Calculated properties

Task: estimate the DFT-PBEsol result for Hg<sub>2</sub>Cd<sub>4</sub>S<sub>3</sub>TeSe<sub>2</sub> in Cm, No. 8 (-3.6% biaxial strain parallel to (001)).
Answer: volume per atom 26 Å3/atom

Task: estimate the PET-OMAD-S+D3(BJ) (machine-learned potential) result for ordered Ba<sub>0.25</sub>Sr<sub>0.5</sub>Ca<sub>0.25</sub>Te in P2/m, No. 10 (-0.5% biaxial strain parallel to (100)).
Answer: volume per atom 34 Å3/atom

Q: What does MACE-MPA-0 (machine-learned potential) give for Al<sub>3</sub>PdSr<sub>3</sub>Ge<sub>2</sub> in P-62m, No. 189?
A: The volume per atom is 24 Å3/atom.

Q: What does DFT-PBEsol give for barium oxide in P6<sub>3</sub>/mmc, No. 194?
A: The volume per atom is 24 Å3/atom.

Task: estimate the rVV10 result for GaOF in R3m, No. 160 (6 GPa).
Answer: volume per atom 11 Å3/atom

Q: What does DFT (LDA) give for RhCaP in P6<sub>3</sub>/mmc, No. 194?
A: The volume per atom is 18 Å3/atom.

Task: estimate the DFT (r2SCAN) result for CaZr2Ni2 in I4/mmm.
Answer: volume per atom 20 Å3/atom

Q: What does DFT-PBEsol give for ordered TiPtGe<sub>0.5</sub>Si<sub>0.5</sub> in R3m, No. 160?
A: The volume per atom is 17 Å3/atom.

Task: estimate the DFT (r2SCAN) result for ScCu2GaO4 in P-3m1 (+2.25% biaxial strain in the (0001) plane).
Answer: volume per atom 12 Å3/atom

Task: estimate the SevenNet-l3i5 (machine-learned potential) result for Hg2GeTe4 in I-4.
Answer: volume per atom 34 Å3/atom

Task: estimate the DFT (r2SCAN) result for Cs2ZnCl4 in I4/mmm.
Answer: volume per atom 31 Å3/atom

Task: estimate the r2SCAN+D4 result for Ca<sub>3</sub>BPO<sub>3</sub> in P6<sub>3</sub>/mmc, No. 194.
Answer: volume per atom 16 Å3/atom

Q: What does DFT (r2SCAN) give for L12 Ru<sub>3</sub>Nb in Pm-3m, No. 221?
A: The volume per atom is 15 Å3/atom.

Q: What does DFT-PBEsol give for Ga3AlPSb3 in Cm?
A: The volume per atom is 26 Å3/atom.

Task: estimate the DFT (r2SCAN) result for Fe<sub>3</sub>Co<sub>2</sub> in C2/m, No. 12.
Answer: volume per atom 11 Å3/atom

Q: What does DFT-PBEsol give for SrNa<sub>4</sub>P<sub>2</sub> in R-3m, No. 166?
A: The volume per atom is 23 Å3/atom.

Task: estimate the PET-OMAD-S (machine-learned potential) result for PbSnSeTe in Pmm2, No. 25.
Answer: volume per atom 31 Å3/atom

Experimentally, PtB (P63/mmc) has a volume of 9.91 Å³/atom (diffraction).
Q: What does PET-OMAD-S (machine-learned potential) give for platinum monoboride in P-3m1, No. 164?
A: The volume per atom is 12 Å3/atom.

Q: What does HISS give for CuPtRuTa in Pmmm, No. 47?
A: The volume per atom is 14 Å3/atom.

Task: estimate the PET-MAD-S 1.6+D3(BJ) (machine-learned potential) result for Mo<sub>2</sub>WS<sub>2</sub>Se<sub>4</sub> in Cm, No. 8 (+2.4% [010] uniaxial strain).
Answer: volume per atom 20 Å3/atom

Q: What does DFT-PBEsol give for GeSe<sub>2</sub>O<sub>6</sub> in P2<sub>1</sub>/c, No. 14 (-1% biaxial strain parallel to (100))?
A: The volume per atom is 14 Å3/atom.

Task: estimate the DFT-PBEsol result for In<sub>7</sub>Sb<sub>2</sub> in P-31m, No. 162.
Answer: volume per atom 26 Å3/atom

Task: estimate the GFN1-xTB (tight binding) result for ordered Si<sub>0.25</sub>Ge<sub>0.75</sub> in Imm2, No. 44.
Answer: volume per atom 24 Å3/atom

Q: What does DFT (LDA) give for IrCuAl2 in Cmme?
A: The volume per atom is 13 Å3/atom.